DFT results

Crystal  Space group  Case  experimental value  Functional  Remark  Refractive index  Linear birefringence
alpha-BiNbO4  -  -  -  BLYP  of the electrons alone, at long wavelengths  2.38  0.0939
nantokite (CuCl)  -  -  refractive index = 1.97 (nantokite)  revPBE  of the electrons alone, at long wavelengths  2.23  0.000
ZnTe  -  -  refractive index = 3.01 (cubic, point group -43m, single crystal, at 616 nm)  PBE+D3  of the electrons alone, at long wavelengths  2.98  0.000
columbite-type MgNb2O6  -  -  -  B3LYP  of the electrons alone, at long wavelengths  2.07  0.174
ZrTe3O8  Ia-3  -  -  B3LYP  of the electrons alone, at long wavelengths  1.98  0.000
jamesonite Pb4FeSb6S14  -  structure relaxed with r2SCAN+D3  -  PBEsol+U  D3 may have made this false; on the structure from r²SCAN+D3, of the electrons alone, at long wavelengths  3.57  0.443
Ca4PrO(BO3)3  Cm  -  -  BLYP  of the electrons alone, at long wavelengths  1.77  0.0399
rock-salt AgCl  -  -  refractive index = 1.9803 (at 10000 nm, 297.05 K)  r²SCAN0  of the electrons alone, at long wavelengths  1.98  0.000
alpha-LiZnPO4  -  -  -  PBE+D3  of the electrons alone, at long wavelengths  1.65  0.0139
RbTiO(AsO4)  Pna21  -  refractive index = 1.8294 (at 633 nm, least principal value), size of the birefringence = 0.0782 (at 1064 nm)  BLYP  of the electrons alone, at long wavelengths  1.93  0.0863
3C-SiC  F-43m  -  refractive index = 2.7 (3C, at 500 nm); SiC (phase not stated): size of the birefringence = 0.043 (single crystal, at 589 nm)  RPBE  of the electrons alone, at long wavelengths  2.65  0.000
Ba2YTaO6  Fm-3m  -  -  LDA  of the electrons alone, at long wavelengths  2.16  0.000
AlSb  -  -  refractive index = 3.4 (zincblende, 300 K)  r²SCAN0  of the electrons alone, at long wavelengths  3.03  0.000
rock-salt CaO  Fm-3m  -  refractive index = 1.83 (at 589.3 nm, 293 K)  r²SCAN+D3  of the electrons alone, at long wavelengths  1.88  0.000
orthorhombic SnSe  Pnma  -  refractive index = 3.8 (at 589 nm)  r²SCAN+rVV10  of the electrons alone, at long wavelengths  3.88  0.253
1T-ZrS2  -  at the r2SCAN+rVV10 geometry  refractive index = 1.74 (at 589 nm, least principal value)  r²SCAN+rVV10 with independent particles and G0W0's gap, at long wavelengths  -  2.79  0.371
cubic FeS2  -  -  refractive index = 2.6 (at 550 nm)  r²SCANh  of the electrons alone, at long wavelengths  3.33  0.000
MnNb2O6  Pbcn  -  -  LDA  of the electrons alone, at long wavelengths  3.21  0.208
SmAlO3 perovskite  -  geometry optimized at the r²SCAN-D4 level  -  r2SCAN  of the electrons alone, at long wavelengths  2.02  0.0408
rock-salt EuTe  Fm-3m  -  refractive index = 2.71 (at 4f-5d absorption edge)  B3LYP  of the electrons alone, at long wavelengths  2.45  0.000
BiTaO4  Pnna  -  -  r²SCAN+D3  of the electrons alone, at long wavelengths  2.32  0.0701
ZrO2  P42/nmc  -  ZrO2 (baddeleyite, P21/c): size of the birefringence = 0.07 (greatest minus least index); ZrO2 (tetragonal, P42/nmc): refractive index = 2.05 (film, visible region, approximate)  PBE  of the electrons alone, at long wavelengths  2.34  0.159
wolframite-type MnMoO4  P2/c  -  MnMoO4 (C2/m): refractive index = 2.11 (mean index, strongly birefringent)  RPBE  of the electrons alone, at long wavelengths  2.99  0.631
Ba3V4O13  C2/c  -  -  HSE06+D3  of the electrons alone, at long wavelengths  1.79  0.0460